Calculated properties

FeMnAgO4 (P2/c) by r²SCAN+U => computed VBM–CBM gap 1.39 eV
RaSiF6 (R-3m) by DFT-HSE06 => computed VBM–CBM gap 9.53 eV
Hg3TeI4 (R3c) by DFT-HSE06 => computed VBM–CBM gap 2.16 eV
Cs2PdSb2 (Cmcm) by HSE06 with spin-orbit coupling => computed VBM–CBM gap 1.29 eV
CdK2CsI5 (I4/mcm) by r²SCAN+rVV10 => computed VBM–CBM gap 2.96 eV
CsCoO2 (Cmcm) by r²SCAN+rVV10 => computed VBM–CBM gap 1.09 eV
RbAgF2 (Cmcm) by DD-r²SCANH with spin-orbit coupling => computed VBM–CBM gap 4.38 eV
Zr3Bi (I-4) by DFT-r2SCAN => computed VBM–CBM gap 0.00 eV; vs observed: Zr3Bi (A15, Pm-3n): band gap = 0 eV (a metal, no gap)
Rb2Ag(CN)2 (P-1) by DFT-HSE06 => computed VBM–CBM gap 3.31 eV
LuTeF (Pnma) by r²SCAN+rVV10 => computed VBM–CBM gap 2.04 eV
ThRuSe3 (Pnma) by DFT-HSE06 => computed VBM–CBM gap 1.43 eV
ScKCs2F6 (Fm-3m) by DFT-HSE06 => computed VBM–CBM gap 9.17 eV
Li3SiBO5 (P21) by DFT-HSE06 => computed VBM–CBM gap 8.14 eV
Hf2Os3IrGe2 (P-4m2) by DFT-r2SCAN => computed VBM–CBM gap 0.00 eV
BaAlSnH (P3m1) by DFT-HSE06 => computed VBM–CBM gap 1.07 eV
Zn14La5 (Cmmm) by DFT-PBE => computed VBM–CBM gap 0.00 eV
Tl2IBr (Fm-3m) by DD-r²SCANH with spin-orbit coupling => computed VBM–CBM gap 1.81 eV
Hg3Se2F2 (I213) by DFT-HSE06 => computed VBM–CBM gap 2.84 eV
NiCo3 (P63/mmc) by DFT-PBEsol => computed VBM–CBM gap 0.00 eV
MgCaNa2F6 (R3) by r²SCAN0 => computed VBM–CBM gap 10.33 eV
AgFeS2 (I-42d) by DFT-HSE06 => computed VBM–CBM gap 1.88 eV; vs observed: AgFeS2 (I-42d): band gap = 0.88 eV (nanostructure, optical measurements on nanowire ensembles)
Ba4S3Cl2 (C2/m) by DFT-HSE06 => computed VBM–CBM gap 3.67 eV
K2MnPt2 (Ibam) by DFT-r2SCAN => computed VBM–CBM gap 0.49 eV
CaLi3F5 (Cmcm) by DFT-HSE06 => computed VBM–CBM gap 9.42 eV
TiZrO4 (P2/c) by DFT-HSE06 => computed VBM–CBM gap 4.44 eV; vs observed: TiZrO4 (alloy, Pbcn): band gap = 3.65 eV (diffuse reflectance at room temperature)
BeBrCl (Ima2) by DFT-HSE06 => computed VBM–CBM gap 6.81 eV
WKSbO6 (Cmc21) by DFT-HSE06 => computed VBM–CBM gap 3.80 eV
Cu2CaS2 (P-3m1) by HSEsol => computed VBM–CBM gap 2.42 eV
Al2NbZr4Sc (I4/mmm) by DFT-r2SCAN => computed VBM–CBM gap 0.00 eV
Zr2Hg3Cd3 (R-3m) by DFT-r2SCAN => computed VBM–CBM gap 0.00 eV
FeMnKAs2 (I-4m2) by DFT-r2SCAN => computed VBM–CBM gap 0.00 eV
Cr3MnZn2O8 (P2/c) by r²SCANh => computed VBM–CBM gap 2.38 eV